First-principles data

| Crystal | Symmetry | Case | Theory | Volume [Å³/atom] | lab value |
|---|---|---|---|---|---|
| MnFe4Pd2Ni | P4/mmm | +1.2% uniaxial strain along [100] | PET-OMat-S (machine-learned potential) | 12.6 | - |
| Hf2FeIr | P4/mmm | - | PBEsol | 16.1 | - |
| NiGe | P213 | - | PET-OMat-S (machine-learned potential) | 13.2 | NiGe (Pnma): volume 13.40 Å³/atom (diffraction) |
| tetragonal CaTiO3 | - | - | vdW-DF-C09 | 11.1 | volume 11.76 Å³/atom (298 K, diffraction) |
| HfTa3C2 | C2/m | - | r2SCAN | 14.3 | - |
| Ga8P7Sb | I-42m | -0.8% biaxial strain in the (001) plane | PBEsol | 20.8 | - |
| WPt6Zn | P4/mmm | - | SevenNet-0 (machine-learned potential) | 15.6 | - |
| Ta2NbWSe8 | Pmm2 | - | rev-vdW-DF2 | 21.8 | - |
| Ni12AlSi3 | P4/mmm | - | HSE06 | 10.5 | - |
| UGe2 | Cmmm | - | PET-OMat-S (machine-learned potential) | 20.3 | - |
| BiSeO | I4/mmm | - | PBEsol | 20.2 | - |
| NbCu2Al | P4/mmm | - | PBEsol | 13.7 | - |